DFT results

SevenNet-0 (machine-learned potential) predicts that RuCoNi₂Si₈ in Cm, #8 has a volume of 13.7 Å³/atom.
DFT (PBE) gives dhcp Al in P63/mmc (started as P63/mmc) a volume of 16.6 Å³/atom. As measured, Al (Fm-3m) has a volume of 16.41 Å³/atom (diffraction).
DFT (PBE) predicts that H₄CoO₂Cl₂ in Immm, #71 (remark: doubtful: the cell's symmetry or starting geometry may have kept it from a lower structure) has a volume of 13.5 Å³/atom. Experimentally, H4CoO2Cl2 (C2/m) has a volume of 12.24 Å³/atom (298 K, diffraction).
PET-OMat-S (machine-learned potential) gives FeNi2 in Cmmm (-1.5% biaxial strain in the (100) plane) a volume of 11.0 Å³/atom.
MACE-MPA-0 (machine-learned potential) gives La₃CoAl₂O₉ in P4/mmm, #123 a volume of 11.3 Å³/atom.
DFT (PBEsol) predicts that Ti4CN3 in C2/m (-1.2% biaxial strain in the (001) plane) has a volume of 9.3 Å³/atom.
rev-vdW-DF2 predicts that iron(II) chloride (FeCl₂) in C2/m, #12 (-1.5% biaxial strain in the (001) plane) (remark: not the ground state) has a volume of 20.2 Å³/atom. As measured, unstrained FeCl2 (R-3m) has a volume of 21.91 Å³/atom (diffraction).
PET-OMat-S (machine-learned potential) gives Li2TaOsO6 in R3 (-1.2% biaxial strain in the (0001) plane) a volume of 10.5 Å³/atom.
CHGNet 0.3.0 (machine-learned potential) predicts that ordered Ta₀.₅Nb₀.₅Al₃ in C2/m, #12 (+0.8% uniaxial strain along [001]) has a volume of 16.0 Å³/atom.
DFT (PBEsol) predicts that PdCuIn in P3m1, #156 has a volume of 15.5 Å³/atom.
rSCAN predicts that 2H-elemental silicon has a volume of 20.1 Å³/atom. When Si (Fd-3m) is measured, the volume is 20.02 Å³/atom (diffraction).
DFT (PBE) gives ordered LiTa₀.₅Nb₀.₅O₃ in R3, #146 (+2.4% biaxial strain in the (0001) plane) a volume of 11.2 Å³/atom.
PET-OMat-S (machine-learned potential) predicts that SnCdSeTe in Pmm2, #25 has a volume of 37.3 Å³/atom.
PET-OMAD-S (machine-learned potential) predicts that tetragonal potassium niobium oxide has a volume of 12.8 Å³/atom. In the lab, it shows a volume of 12.98 Å³/atom (diffraction).
DFT (PBE) gives CoGa₄ in Im3̄m, #229 a volume of 17.4 Å³/atom.
DFT (PBE) gives WS2 in Fd-3m a volume of 17.8 Å³/atom. In experiments on WS2 (R3m), the volume is 17.74 Å³/atom (diffraction).
PET-OMAD-S (machine-learned potential) gives orthorhombic magnesium germanium nitride (-0.75% biaxial strain in the (001) plane) a volume of 11.7 Å³/atom.
DFT (PBE) gives ZrCr₃N₄ in Cmmm, #65 (at 6 GPa) a volume of 9.6 Å³/atom.
CHGNet 0.3.0+D3(BJ) (machine-learned potential) predicts that Sn2GeSe6 in C2/m has a volume of 23.7 Å³/atom.
DFT (PBEsol) gives L12 Pt3Sn in Pm-3m (-0.75% biaxial strain in the (110) plane) a volume of 16.0 Å³/atom. Experiment gives unstrained Pt3Sn (Pm-3m) a volume of 16.00 Å³/atom (diffraction).
DFT (r2SCAN) gives MgPb2TeO6 in Fm-3m (+0.75% biaxial strain in the (001) plane) a volume of 12.8 Å³/atom. Experimentally, unstrained MgPb2TeO6 (Fm-3m) has a volume of 12.79 Å³/atom (diffraction).
DFT (PBEsol) predicts that Nb3CN in R3m has a volume of 12.5 Å³/atom.
MACE-MPA-0 (machine-learned potential) predicts that ordered RbCaAs₀.₅Sb₀.₅ in P4mm, #99 (+1% biaxial strain in the (001) plane) has a volume of 37.8 Å³/atom.
SevenNet-0 (machine-learned potential) predicts that ordered CsPbBr₁.₅Cl₁.₅ in R3̄m, #166 (+1% biaxial strain in the (0001) plane) has a volume of 40.9 Å³/atom.
DFT (PBE) gives HfMoO₅ in Pmn2₁, #31 (-1.2% uniaxial strain along [010]) a volume of 14.4 Å³/atom.
PET-OMat-S (machine-learned potential) predicts that PtNi in R3̄m, #166 has a volume of 13.5 Å³/atom.
DFT (PBE) predicts that AgNaO in P4/mmm, #123 has a volume of 16.3 Å³/atom. When AgNaO (I-4m2) is measured, the volume is 17.37 Å³/atom (diffraction).
DFT (PBE) predicts that MnNi₂O₃ in P3̄m1, #164 has a volume of 9.8 Å³/atom.
DFT (PBEsol) gives MgCd₂Te₃ in P3m1, #156 (+1.2% uniaxial strain along [11-20]) a volume of 34.1 Å³/atom.
EAM (force field) predicts that MgCu₂ in Fd3̄m, #227 (-1.5% biaxial strain in the (111) plane) has a volume of 15.0 Å³/atom. Measurements on unstrained MgCu2 (Fd-3m) find a volume of 14.42 Å³/atom (diffraction).
DFT (PBEsol) gives Sr₂MnBiO₆ in Fm3̄m, #225 a volume of 13.1 Å³/atom.
SevenNet-l3i5 (machine-learned potential) gives In2GaAlSe6 in R3 a volume of 24.2 Å³/atom.